{"compound": "BeSc₂P₂S", "space_group": "P6̄m2", "system": "at 6 GPa", "method": "r2SCAN", "hole mass (harmonic mean over directions) [m_e]": 0.381}
{"compound": "Ga2AlSbAs2", "space_group": "Cm", "system": "-2% biaxial strain in the (001) plane", "method": "LDA", "hole mass (harmonic mean over directions) [m_e]": 0.117, "energy relative to the unstrained cell [meV/atom]": 7.845, "mean in-plane stress, positive in tension [GPa]": -2.668}
{"compound": "HfSiC₂", "space_group": "P3m1", "system": "constrained to the TiSiC₂ lattice", "method": "WC", "hole mass (harmonic mean over directions) [m_e]": 0.553}
{"compound": "WMoSeSTe2", "space_group": "P3m1", "system": "+0.8% uniaxial strain along [11-20]", "method": "rev-vdW-DF2", "hole mass (harmonic mean over directions) [m_e]": 1.056, "energy relative to the unstrained cell [meV/atom]": 0.624, "uniaxial stress, positive in tension [GPa]": 1.196}
{"compound": "spinel tin(IV) nitride", "system": "at 12 GPa", "method": "PBE", "remark": "doubtful", "hole mass (harmonic mean over directions) [m_e]": 0.822}
{"compound": "CsNaSe", "space_group": "F-43m", "method": "PBE", "remark": "doubtful", "hole mass (harmonic mean over directions) [m_e]": 2.360}
{"compound": "SnSi₁₁", "space_group": "C2", "system": "constrained to the GeSi₁₁ lattice", "method": "r2SCAN", "hole mass (harmonic mean over directions) [m_e]": 0.216}
{"compound": "half-Heusler titanium cobalt antimonide", "system": "at 4 GPa", "experimental value": "TiCoSb (half-Heusler C1b, F-43m) at ambient pressure: hole mass 1.9 m_e (single crystal, heavy holes, ARPES)", "method": "r2SCAN", "hole mass (harmonic mean over directions) [m_e]": 0.708}
{"compound": "Ga2B3N4P", "space_group": "Imm2", "system": "on the lattice of Al2B3N4P", "method": "r2SCAN", "hole mass (harmonic mean over directions) [m_e]": 0.388}
{"compound": "Li6CdO4", "space_group": "P42/nmc", "method": "SCAN", "hole mass (harmonic mean over directions) [m_e]": 1.868}
{"compound": "ordered Mg₀.₂Zn₀.₈O", "space_group": "Cm", "method": "AM05", "hole mass (harmonic mean over directions) [m_e]": 0.562}
{"compound": "ordered Mg₀.₅Zn₀.₅O", "space_group": "Pm", "method": "PBE", "hole mass (harmonic mean over directions) [m_e]": 1.079}
{"compound": "ordered Mg₀.₂₅Cd₀.₇₅Se", "space_group": "Amm2", "system": "-3% [100] uniaxial strain", "method": "revPBE", "hole mass (harmonic mean over directions) [m_e]": 0.252, "energy relative to the unstrained cell [meV/atom]": 3.790, "uniaxial stress, positive in tension [GPa]": -1.334}
{"compound": "LaYSc2O6", "space_group": "P-3m1", "method": "RPBE", "hole mass (harmonic mean over directions) [m_e]": 1.661}
{"compound": "BaNCTeCl", "space_group": "P2₁/m", "method": "PW91", "remark": "doubtful", "hole mass (harmonic mean over directions) [m_e]": 1.678}
{"compound": "Ca₃SO₆", "space_group": "Cmcm", "system": "at 2 GPa", "method": "rSCAN", "remark": "doubtful", "hole mass (harmonic mean over directions) [m_e]": 1.553}
{"compound": "AgBeN", "space_group": "P21/c", "method": "vdW-DF2", "hole mass (harmonic mean over directions) [m_e]": 0.746}
{"compound": "InGa₂Al₂P₅", "space_group": "Imm2", "system": "-1.2% biaxial strain parallel to (010)", "method": "vdW-DF-cx", "hole mass (harmonic mean over directions) [m_e]": 0.256, "energy relative to the unstrained cell [meV/atom]": 3.198, "mean in-plane stress, positive in tension [GPa]": -1.961}
{"compound": "ordered Ge₁.₅Si₁.₅N₄", "space_group": "Pm", "system": "+1.2% biaxial strain parallel to (100)", "method": "PBE+D3(BJ)", "hole mass (harmonic mean over directions) [m_e]": 1.144}
{"compound": "AlBN₂", "space_group": "P4̄m2", "method": "r2SCAN", "remark": "doubtful", "hole mass (harmonic mean over directions) [m_e]": 0.719}
{"compound": "Hg2Zn3S4Se", "space_group": "Imm2", "system": "+3% shear strain between [100] and [010]", "method": "mBJ", "hole mass (harmonic mean over directions) [m_e]": 0.519}
{"compound": "carbon", "space_group": "Fd3̄m", "system": "(001) in-plane biaxial strain of -3%, no out-of-plane cell relaxation", "experimental value": "unstrained C (diamond, Fd-3m): hole mass 0.75 m_e (298 K)", "method": "GFN1-xTB (tight binding)", "hole mass (harmonic mean over directions) [m_e]": 0.399, "energy relative to the unstrained cell [meV/atom]": 44.24, "mean in-plane stress, positive in tension [GPa]": -45.12}
{"compound": "yttrium(III) oxide", "space_group": "R3̄c", "method": "PBE", "remark": "doubtful", "hole mass (harmonic mean over directions) [m_e]": 2.401}
{"compound": "fluorite calcium fluoride", "system": "-1% biaxial strain parallel to (001)", "method": "PW91", "hole mass (harmonic mean over directions) [m_e]": 2.105}
{"compound": "SrPbSn2O6", "space_group": "P4/mmm", "method": "PBE", "remark": "doubtful", "hole mass (harmonic mean over directions) [m_e]": 1.887}
{"compound": "SnSi₅C₆", "space_group": "P3m1", "system": "+2.4% [0001] uniaxial strain", "method": "PBE", "hole mass (harmonic mean over directions) [m_e]": 0.590, "energy relative to the unstrained cell [meV/atom]": 9.253, "uniaxial stress, positive in tension [GPa]": 10.72}
{"compound": "Ba₂TiSnO₆", "space_group": "P4/mmm", "system": "constrained to the Sr₂TiSnO₆ lattice", "method": "LDA", "remark": "doubtful", "hole mass (harmonic mean over directions) [m_e]": 1.284}
{"compound": "GeSi3O8", "space_group": "C2", "method": "r2SCAN", "hole mass (harmonic mean over directions) [m_e]": 2.381}
{"compound": "AlPN2", "system": "sheet, +1.6% biaxial strain in its plane", "method": "LDA", "remark": "doubtful", "hole mass (harmonic mean over directions) [m_e]": 1.442}
{"compound": "ScBN₂", "space_group": "Aem2", "system": "constrained to the GaBN₂ lattice", "method": "r²SCAN+rVV10", "remark": "doubtful", "hole mass (harmonic mean over directions) [m_e]": 1.238}
{"compound": "MgCd2ZnS4", "space_group": "P3m1", "system": "-1% uniaxial strain along [1-100]", "method": "BLYP", "hole mass (harmonic mean over directions) [m_e]": 0.503}
{"compound": "ZrSnO₄", "space_group": "C2", "method": "mBJ", "remark": "doubtful", "hole mass (harmonic mean over directions) [m_e]": 4.445}